Q: What does r2SCAN give for Si2GeSn in Pm, #6 (+4.5% biaxial strain in (010), no Poisson relaxation)?
A: The minimum optical phonon frequency ω_min at the Γ point (imaginary modes negative) is 57.20 cm-1.

Q: What does PET-OMAD-S (machine-learned potential) give for Tl2Ge2Cl3Br3 in P-4m2, #115?
A: The minimum optical phonon frequency ω_min at the Γ point (imaginary modes negative) is -103.5 cm-1.

In the lab, unstrained AlPO4 (P3221) shows an electronic permittivity of 2.32 (in the basal plane, optical value quoted from Weber's handbook). In the lab, unstrained AlPO4 (berlinite, hexagonal, P3121) shows a refractive index of 1.529 (at 589 nm).
Q: What does PBEsol give for aluminum phosphate (AlPO4) in I-4, #82 (+2% equibiaxial strain in (001))?
A: The minimum optical phonon frequency ω_min at the Γ point (imaginary modes negative) is 102.8 cm-1, the mean clamped-ion dielectric constant is 2.137, the directionally averaged long-wavelength refractive index is 1.462 and the Δn (ne − no) is -0.002.

Q: What does PBEsol give for PbZnSSe in P3m1, #156?
A: The minimum optical phonon frequency ω_min at the Γ point (imaginary modes negative) is 25.21 cm-1 and the mean clamped-ion dielectric constant is 8.206.

Task: estimate the PET-OMAD-S (machine-learned potential) result for RbYS2 in R-3m, #166.
Answer: minimum optical phonon frequency ω_min at the Γ point (imaginary modes negative) 75.97 cm-1

Task: estimate the MACE-MPA-0 (machine-learned potential) result for Pb2HfTaO6 in P4/mmm.
Answer: minimum optical phonon frequency ω_min at the Γ point (imaginary modes negative) -64.29 cm-1

Q: What does PBE+D3(BJ) give for HfF2I2 in Cmmm (at 1.5 GPa)?
A: The minimum optical phonon frequency ω_min at the Γ point (imaginary modes negative) is 35.61 cm-1.

Task: estimate the PBEsol result for defect chalcopyrite mercury gallium selenide (-1.5% uniaxial deformation along [001]).
Answer: minimum optical phonon frequency ω_min at the Γ point (imaginary modes negative) 49.45 cm-1